Simulation summary

BaSrBiSbO6 (No. 146) by HSE06 -> computed band gap 3.15 eV
Al2Te2Se (No. 44) by DD-r²SCANH with spin-orbit coupling -> computed band gap 3.14 eV
AgAl(SO4)2 (No. 12) by HSE06 -> computed band gap 5.69 eV
Ba3SrI8 (No. 139) by HSE06 -> computed band gap 4.16 eV
scheelite-type CaWO4 by HSE06 -> computed band gap 5.71 eV
spinel CuV2S4 by r²SCAN -> computed band gap 0.00 eV [measured: band gap 0 eV (spinel, a metal, no gap)]
FeO (No. 139) by r²SCAN+U -> computed band gap 1.77 eV
GaTeCl (No. 58) by HSE06 -> computed band gap 2.93 eV
tetragonal perovskite PbVO3 by HSE06 -> computed band gap 3.18 eV
Sc4SeS3 (No. 65) by r²SCAN -> computed band gap 0.00 eV
SrAgAs (No. 194) by HSE06 -> computed band gap 0.36 eV
Sr4Al6O12Te (I-43m) by r²SCAN -> computed band gap 3.28 eV
Tl2Ag2GeTe4 (No. 42) by HSE06 -> computed band gap 0.54 eV
ZrSnO4 (Cmmm) by HSE06 -> computed band gap 3.96 eV
Li4ScF7 (F-43m) by HSE06 -> computed band gap 9.63 eV
Mg2BN2Br (R-3m) by r²SCAN -> computed band gap 3.41 eV
defect chalcopyrite MnGa2Se4 by HSE06 -> computed band gap 2.69 eV [measured: band gap 2.67 eV (defective chalcopyrite, single crystal, 0 K, temperature-dependent optical absorption)]
ZrTaSb (No. 62) by HSE06 with spin-orbit coupling -> computed band gap 0.00 eV
double perovskite NaCa2IO6 by HSE06 -> computed band gap 4.97 eV
La2C2Te (No. 15) by r²SCAN -> computed band gap 0.00 eV
CaC2 (No. 139) by HSE06 -> computed band gap 2.61 eV
SrPr2Si2S8 (No. 9) by GW (G0W0 from HSE06) (remark: 4f levels left out) -> computed band gap 4.70 eV
Na2B2Se7 (No. 15) by HSE06 -> computed band gap 2.48 eV
Tl2SnSb2S6 (No. 147) by HSE06 -> computed band gap 1.73 eV
weberite Sr2Sb2O7 by HSE06 -> computed band gap 3.34 eV [measured: band gap 4.0 eV (weberite)]
MgAu3Ga2 (No. 164) by r²SCAN -> computed band gap 0.00 eV
Mn2RhPb (No. 119) by PBEsol -> computed band gap 0.00 eV
Cs3OCl (No. 221) by HSE06 -> computed band gap 1.56 eV
Sr2GaTaO6 (I4/m) by HSE06 -> computed band gap 5.69 eV
BiScO4 (No. 13) by r²SCAN -> computed band gap 1.56 eV
KNaSO4 (No. 156) by HSE06 -> computed band gap 7.08 eV
Li2TiTeO6 (No. 34) by HSE06 -> computed band gap 4.23 eV [measured: band gap 3.67 eV]